When tetragonal Sr2LiPO [#123] (constrained to the LiSr2AsO lattice) is calculated with HSE, the calculated lowest direct band-gap energy E_dir is 0.790 eV.

When trigonal ordered SnS0.75Se0.75Te0.5 [#156] is calculated with r²SCAN+rVV10, the DOS near EF (about ±0.4 eV) is 0.173 states/eV per atom, the isotropic shear modulus μ (Hill approximation) is 17.50 GPa, the E_VRH is 44.42 GPa, the single-crystal elastic constant C11 is 94.92 GPa, the single-crystal elastic constant C12 is 38.82 GPa and the single-crystal elastic constant C13 is 13.96 GPa.

We ran r²SCAN+rVV10 on ZrSn3S3Se5 [P3m1] (on the lattice of TiSn3S3Se5) and found that its lowest optical phonon frequency at Γ (imaginary shown as negative) is 16.95 1/cm.

When rhombohedral SnInAg [#166] (constrained to the AgAuSn lattice) is calculated with HSE, the DOS near EF (about ±0.2 eV) is 0.356 states/eV per atom.

When hexagonal TlKGe [#187] is calculated with r²SCAN, the DOS near EF (about ±0.2 eV) is 0.097 states/eV per atom.

We ran r²SCAN+D3(BJ) on monoclinic GaSe (gallium selenide) [#12] and found that its lattice parameter a is 16.62 Å, its b is 3.760 Å, its unit-cell edge length c is 9.823 Å, its density is 4.996 g/cm³, its avg. NN distance rNN is 2.436 Å and its β (conventional cell) is 104.9 degrees. When GaSe (phase not stated) is measured, the density is 5.03 g/cm³ (298 K).

We ran GGA-PBEsol on monoclinic PtHfSrBaO6 [#8] and found that its speed of sound (shear waves, polycrystal) is 2.598 km/s and its θD from the mean sound velocity is 368.3 K.

We ran SevenNet-0 (machine-learned potential) on Li3AsSe4 [P-43m] and found that its isotropic shear modulus μ (Hill approximation) is 8.83 GPa, its E_VRH is 23.46 GPa, its single-crystal elastic constant C11 is 31.50 GPa, its single-crystal elastic constant C12 is 18.33 GPa, its single-crystal elastic constant C44 is 10.75 GPa and its Poisson's ratio from the Hill-averaged bulk and shear moduli is 0.328.

When monoclinic ordered Hg0.5Zn0.5Se0.75Te0.25 [#5] is calculated with Stillinger-Weber (force field), the volume is 26.7 Å³ per atom.

When tetragonal In4NPSbAs [#82] is calculated with r²SCAN, the maximum phonon frequency at Γ (simulation cell) is 479.5 1/cm and the ΔH_mix relative to In4NPAs2 (I-4) and In4NPSb2 (I-4) is -2.114 meV/atom.

When ZrNiAgAl [P-6m2] is calculated with SevenNet-0 (machine-learned potential), the K0 is 141 GPa.

We ran rVV10 on orthorhombic WHfV2S8 [#25] (constrained to the V2TiWS8 lattice) (remark: without LO-TO splitting) and found that its highest optical phonon frequency at Γ is 394 1/cm.

When monoclinic ordered Rb0.5K0.5PF4 [#5] is calculated with HSE, the calculated bandgap is 6.04 eV.

When monoclinic ordered ZrS0.5Se1.5 [#12] is calculated with rVV10, the heat of formation is -1.41 eV/atom.

When monoclinic Ta2Cr2C3 [#12] (+2% (010) biaxial strain) is calculated with GGA-PBEsol, the lowest optical phonon frequency at Γ (imaginary shown as negative) is 124.5 1/cm.

When orthorhombic WHf3CN3 [#38] is calculated with r²SCAN, the DOS near EF (about ±0.2 eV) is 0.293 states/eV per atom.

We ran CHGNet 0.3.0 (machine-learned potential) on Cu2In [C2/c] (-1.2% biaxial strain in the (010) plane) and found that its lowest optical phonon frequency at Γ (imaginary shown as negative) is 33.60 1/cm.

We ran r²SCAN+D3(BJ) on tetragonal Ag2Sc2Sr3O5Se2 [#139] and found that its heat of formation is -2.68 eV/atom.

When rhombohedral ordered Sn3.5Si2.5C [#160] is calculated with r²SCAN, the calculated bandgap is 0.00 eV.

We ran HISS on CsTbS2 [P63/mmc] and found that its volume is 29.2 Å³ per atom.

We ran LAK on Ba2H3Br [P-3m1] (on the lattice of Ba2H3I) and found that its calculated bandgap is 2.82 eV.

We ran r²SCAN+rVV10 on monoclinic Zr3S5Se [#8] (remark: doubtful: it includes the strain energy of another functional's geometry) and found that its heat of formation is -1.81 eV/atom.

When trigonal HgRbCsF6 [#156] is calculated with PET-MAD-S 1.6 (machine-learned potential), the volume is 18.2 Å³ per atom.

When GaBP2 [P3m1] (+2.4% biaxial strain in the (10-10) plane) is calculated with HSE, the calculated bandgap is 0.76 eV.

When monoclinic SnY2Se4 [#12] is calculated with r²SCAN, the volume is 29.7 Å³ per atom.

When tetragonal CoO (cobalt(II) oxide) [#131] is calculated with GGA-PBEsol, the volume is 9.2 Å³ per atom. In the lab, CoO (Fm-3m) shows a volume of 9.68 Å³/atom (diffraction).

We ran HSE on Ag2CdSnSe3S [Pm] (remark: doubtful: this method may have relaxed the cell to another structure than the given one) and found that its ΔH_mix relative to Ag2CdSnS4 (Pm) and Ag2CdSnSe4 (Pm) is 21.16 meV/atom.

We ran M05-2X on In2S2Se [I41md] and found that its calculated bandgap is 5.07 eV.

We ran r²SCAN on tetragonal Al2Se5 [#87] and found that its direction-averaged optical dielectric constant is 8.181 and its n∞ (orientational average) is 2.860.

When monoclinic Al4SrS7 [#15] is calculated with HSE, the maximum phonon frequency at Γ (simulation cell) is 528.5 1/cm.

When cubic InZnCu [#216] is calculated with GGA-PBEsol, the resistivity ρ at 300 K is 4.7 uOhm cm.

When AlB2-type MgB2 [P6/mmm] (+4.5% shear strain between [1-100] and [11-20]) is calculated with GGA-PBEsol, the DOS near EF (about ±0.2 eV) is 0.230 states/eV per atom, the mean carrier speed at the Fermi energy is 8.478 10⁵ m/s, the E(ε) − E(0) is 10.77 meV/atom and the stress in shear is 7.982 GPa.